Al4CN2O in I-42m
functional: TM
cell volume per atom: 10.8 Å3/atom

tetragonal lanthanum zinc silicide (LaZn3Si) in P4mm
functional: DFT (r2SCAN)
room-temperature resistivity: 31.5 μΩ cm

tetragonal tantalum niobium antimonide (TaNb2Sb3) in I4_1md
functional: HISS
cell volume per atom: 20.6 Å3/atom

orthorhombic cesium lithium telluride (CsLiTe) in Pnma
functional: DFT (LDA)
cell volume per atom: 36.0 Å3/atom

rhombohedral Si3C in R-3m
functional: hybrid DFT (HSE06)
electronic density of states near the Fermi level (within about 0.2 eV): 0.092 states/eV per atom

trigonal ordered Mg0.25Cd0.25Zn0.5O in P3m1
functional: DFT (r2SCAN)
a: 3.313 Å
unit cell dimension c: 10.80 Å
mass per unit volume: 5.360 g/cm3
average distance from each atom to its closest neighbor: 1.988 Å

tetragonal Mn2RuGa3 intermetallic in P4/mmm
functional: DFT-PBEsol
remark: doubtful: it relaxed to a cell whose proportions differ from the given one's by over 8%
cell volume per atom: 12.8 Å3/atom

tetragonal beryllium zinc sulfide (BeZn3S4) in P-4m2
functional: DFT-PBEsol
electron effective mass: 0.22 m_0

Ca2CdAsSb in Cmc21
functional: DFT-PBEsol
remark: doubtful
mean electronic dielectric constant ε_∞: 12.21
orientationally averaged refractive index in the long-wavelength limit: 3.494

hexagonal nickel tin antimonide (Ni2SnSb) in P-6m2
functional: MACE-MPA-0 (machine-learned potential)
ΔE_f: -0.27 eV atom⁻¹

MgGeO3 in P21/m, +2.4% biaxial strain in the (001) plane
functional: DFT (LDA)
cell volume per atom: 11.9 Å3/atom
observed: unstrained MgGeO3 (C2/c): volume = 10.88 Å³/atom (293 K, diffraction)

monoclinic TiTeSe in Cm
functional: r2SCAN+D3(BJ)
electronic density of states near the Fermi level (within about 0.4 eV): 0.389 states/eV per atom
ω_max(Γ) of the simulation cell: 289.2 cm^-1
enthalpy of mixing ΔH_mix from the P-3m1 end members TiTe2 and TiSe2: 10.42 meV/atom

monoclinic magnesium yttrium fluoride (MgY2F8) in C2/m, +3% uniaxial strain along [010], other dimensions held
functional: DFT (r2SCAN)
average distance from each atom to its closest neighbor: 2.053 Å
minimum first-shell coordination distance d_min of Mg: 1.891 Å
distance from magnesium to the furthest atom in its first coordination sphere: 2.038 Å

Cu2In in Fd-3m
functional: HISS
lowest q = 0 optical phonon frequency ν_opt (minus sign if imaginary): 68.56 cm^-1

tetragonal KMgBi intermetallic in P4/nmm
functional: hybrid DFT (HSE06)
cell volume per atom: 33.8 Å3/atom

rhombohedral LiPbNO in R3m
functional: DFT (r2SCAN)
remark: doubtful: two programs disagree under PBEsol
c-axis lattice thermal conductivity at 300 K: 5.958 W/(m K)

triclinic ordered Mg0.5Zn0.5Se0.5S0.5 in P1, on the lattice of MgCdSeS
functional: hybrid DFT (HSE06)
calculated energy gap: 2.38 eV

rhombohedral Ga3BSb4 in R3m
functional: AM05
electronic density of states near the Fermi level (within about 0.2 eV): 0.038 states/eV per atom

SnPb3STeSe2 in Pmm2, -1% uniaxial strain along [100]
functional: DFT-PBEsol
ΔE vs. the undeformed cell: 0.509 meV/atom
σ_uniaxial (tensile > 0): -0.556 GPa

trigonal AgCu2Al2 intermetallic in P3m1
functional: DFT-PBEsol
compression modulus: 118 GPa

NaCuC2 in P4/mmm, +1% biaxial strain in the (110) plane
functional: DFT (LDA)
calculated direct gap E_g,dir: 1.160 eV

ZrTaAlC in Cm
functional: WC
remark: doubtful: it includes the strain energy of another functional's geometry
ΔE_f: -0.66 eV atom⁻¹

cubic copper aluminum oxide (CuAl5O8) in F-43m
functional: DFT (r2SCAN)
electron effective mass: 0.39 m_0

monoclinic barium strontium zinc oxide (BaSr2Zn3O6) in C2
functional: hybrid DFT (HSE06)
harmonic average of the effective mass of holes over crystal directions: 1.898 m_0
polycrystalline shear modulus in the Voigt-Reuss-Hill approximation: 35.45 GPa
Hill Young's modulus E_H: 94.71 GPa
ω_max(Γ) of the simulation cell: 634.6 cm^-1
enthalpy of mixing ΔH_mix from the P3121 end members BaZnO2 and SrZnO2: 1.350 meV/atom
Poisson's ratio (Hill): 0.336

orthorhombic Sr2Cu2Ag intermetallic in Immm
functional: rSCAN
calculated energy gap: 0.00 eV

triclinic HfZrTiTeSe5 in P1
functional: r2SCAN+D3(BJ)
ΔE_f: -1.37 eV atom⁻¹

InGa5N5As in P3m1
functional: PET-OMat-S+D3(BJ) (machine-learned potential)
polycrystalline shear modulus in the Voigt-Reuss-Hill approximation: 62.49 GPa
Hill Young's modulus E_H: 161.6 GPa
C11: 216.2 GPa
C12: 84.74 GPa
C13: 73.84 GPa
C33: 279.4 GPa

In2B2P3As in P-4m2
functional: PET-OMAD-S (machine-learned potential)
polycrystalline shear modulus in the Voigt-Reuss-Hill approximation: 24.53 GPa
Hill Young's modulus E_H: 67.83 GPa
C11: 122.7 GPa
C12: 68.89 GPa
C13: 86.79 GPa
C33: 150.6 GPa

tetragonal magnesium aluminum nitride (Mg3AlN3) in P4/mmm
functional: DFT-PBEsol
electronic density of states near the Fermi level (within about 0.2 eV): 0.401 states/eV per atom
polycrystalline shear modulus in the Voigt-Reuss-Hill approximation: 32.42 GPa
Hill Young's modulus E_H: 88.24 GPa
C11: 182.0 GPa
C12: 77.37 GPa
C13: 48.98 GPa

trigonal HgBe2S2Te in P3m1
functional: DFT-PBEsol
electronic density of states near the Fermi level (within about 0.4 eV): 0.256 states/eV per atom

tetragonal TiZn3 intermetallic in P4/mmm
functional: DFT (r2SCAN)
cell volume per atom: 14.5 Å3/atom
observed: TiZn3 (Pm-3m): volume = 15.20 Å³/atom (diffraction)

cubic ordered NbW0.5Mo0.5 in Fm-3m
functional: DFT-PBEsol
electronic density of states near the Fermi level (within about 0.2 eV): 0.574 states/eV per atom
average Fermi velocity: 8.309 10⁵ m/s
polycrystalline shear modulus in the Voigt-Reuss-Hill approximation: 89.76 GPa
Hill Young's modulus E_H: 239.7 GPa
C11: 405.9 GPa
C12: 160.2 GPa